First-principles data

Compound	Symmetry	System	Functional	Remark	Result	experiment
tritin octafluoride (Sn3F8)	No. 14	-	r²SCAN+rVV10 with independent particles and HSE06's gap	-	IPA optical dielectric constant 2.97; νd 27.0; polarization-dependent absorption edge shift 0.15 eV; optical absorption coefficient α at 589 nm 0.00 per μm	-
Be4Sc3B4	No. 139	-	DFT (PBEsol)	-	mean atomic volume 10.2 Å3/atom	-
Li3Ga8	Immm	-	DFT (PBE)	-	ρ 4.60 g/cm^3; ΔE vs. competing phases 78 meV per atom; cohesive energy of the solid 2.48 eV per atom; density of states at the Fermi energy 0.32 per eV per atom	-
CaNH2Br	No. 74	-	r2SCAN meta-GGA	-	theoretical minimum direct band gap 3.92 eV	-
PdZr2	No. 140	wavelength: 633, thickness: 10	PBEsol, for the best-conducting or the mean polarisation	-	first plasmon energy Ep (best-conducting or mean polarisation) 14.88 eV	-
MoCrSrS4	No. 6	-	r²SCAN+rVV10	-	electron DOS mass 9.12 m_e; lightest principal electron mass 0.94 m_e; largest principal value of the conduction-band effective mass tensor 49.95 m_e; energy separation to the next conduction band at the CBM 0.39 eV; hole density-of-states effective mass 1.08 m_e; hole effective mass in the lightest direction 0.96 m_e	-
TlCuThSe3	Cmcm	-	HSE06 hybrid DFT	-	theoretical Eg 2.26 eV	-
bismuth chromite (BiCrO3)	No. 161	-	a switching path (energies and Berry phases in r²SCAN)	-	ideal switching field 7.4 MV/cm	-
silver(I,III) oxide (AgO)	No. 5	-	r2SCAN meta-GGA	-	ρ 7.73 g/cm^3; cohesive energy of the solid 2.97 eV per atom; density of states at the Fermi energy 0.482 per eV per atom	AgO (P21/c): density = 7.5 g/cm³ (298 K)
lithium monophosphide (LiP)	No. 154	gap: HSE06, wavelength: 589, thickness: 500	r²SCAN+D4 with independent particles and HSE06's gap, where absorption reaches 1 per μm	by direct transitions alone, 0.56 eV above the indirect gap	absorption onset (α = 1 μm⁻¹) 1.18 eV	-
rubidium auride (RbAu)	No. 221	-	r²SCAN+rVV10	-	electron effective mass m* 0.25 m_e	-
Nb3CP2	No. 194	-	r²SCAN+rVV10	-	net spin moment 0.00 μB per atom	-
CdHgCa	No. 187	-	r2SCAN meta-GGA	-	ρ 7.70 g/cm^3; ΔE vs. competing phases -8 meV per atom; cohesive energy of the solid 1.67 eV per atom; density of states at the Fermi energy 0.48 per eV per atom	-
NbLaN2S	No. 99	gap: HSE06, wavelength: 589, thickness: 500	PBE with independent particles and HSE06's gap, at 589 nm	on HSE06's gap	RI at 589 nm 3.63; refractive-index anisotropy at 589 nm 0.678	-
CrNaSe2	No. 166	-	r2SCAN meta-GGA	the magnetic order is undecided	largest atom-resolved magnetic moment 2.97 Bohr magnetons; magnetization 0.42 T; E(lowest non-FM order) − E(FM) 0.0 meV per magnetic atom	ordered moment = 2.36 μB (for Cr, powder neutron diffraction), saturation moment per atom = 0.75 μB (single crystal, in a saturating field, 2 K, SQUID magnetometry)
Li2PbS2	P-3m1	-	HSE06 hybrid DFT	-	theoretical Eg 2.39 eV	-
rock-salt lithium fluoride	-	-	r2SCAN meta-GGA	-	ρ 2.71 g/cm^3; ΔE vs. competing phases -764 meV per atom; cohesive energy of the solid 4.40 eV per atom	density = 2.6 g/cm³ (single crystal, 293 K), cohesive energy = 4.26 eV per atom (NaCl structure)
Zr2S	Pnnm	-	r²SCAN+rVV10	-	net spin moment 0.00 μB per atom	-
MgCs2GeSe4	No. 121	-	at 0 K, r²SCAN+rVV10	-	maximum clamped Pockels coefficient r^S 3.09 pm/V; max. n³r^S 29.7 pm/V; best-direction ratio of clamped n³r to the dielectric constant along the field 4.28 pm/V	-
InPd2Sb	No. 187	-	r2SCAN meta-GGA	-	formation energy per atom -0.48 eV per atom	-
Tl2AuPd3Se	No. 139	-	r2SCAN meta-GGA	-	intraband plasma energy at the r2SCAN level 2.33 eV; 300 K resistivity of 8-nm-wide square nanowires calculated with the r²SCAN functional 76.9 micro-ohm cm; Ziman resistivity ρe-ph at T = 77 K (r²SCAN) 17.10 micro-ohm cm; temperature coefficient of the phonon-limited resistivity at 300 K in r2SCAN 0.345 % per K; Drude relaxation time at 300 K (r2SCAN) 10.8 fs; maximum-to-minimum directional resistivity ratio 11.44	-
ThCr2Si2-type Ru2BaAs2	-	-	r2SCAN meta-GGA	-	mean atomic volume 21.5 Å3/atom	-
delafossite AgCrO2	R-3m	-	r²SCAN+U	-	ρ 6.63 g/cm^3; ΔE vs. competing phases -78 meV per atom	density = 6850 kg/m³
Sb2PoSe2	No. 166	-	r²SCAN+D4	-	ρ 6.78 g/cm^3; ΔE vs. competing phases 86 meV per atom	-
chalcopyrite cadmium tin arsenide	No. 122	-	r²SCAN+rVV10	-	ρ 5.66 g/cm^3; ΔE vs. competing phases -54 meV per atom; cohesive energy of the solid 2.91 eV per atom	density = 5.72 g/cm³ (chalcopyrite)
lead sesquioxide (Pb2O3)	No. 148	-	r2SCAN meta-GGA	-	theoretical Eg 2.04 eV	-
Sn4In2ScTh	No. 123	-	r²SCAN+rVV10	-	mean atomic volume 24.8 Å3/atom	-
marcasite-type osmium diantimonide	-	-	r²SCAN+rVV10, averaged at 300 K	-	avg. mh* 0.51 m_e	-
SnZnGeO5	No. 15	-	r2SCAN meta-GGA	-	electron effective mass m* 0.29 m_e	-
Zn4SbTe2Br	I-4	-	HSE06 hybrid DFT	-	theoretical Eg 1.98 eV	-
Na20Sr6P3	P-3	wavelength: 633, thickness: 10	r²SCAN, for the best-conducting or the mean polarisation	-	first plasmon energy Ep (best-conducting or mean polarisation) 4.43 eV	-
dicalcium silicide (Ca2Si)	No. 225	-	HSE06 hybrid DFT	without LO-TO splitting	highest phonon wavenumber at q = 0 (without LO–TO splitting) 225 cm-1	-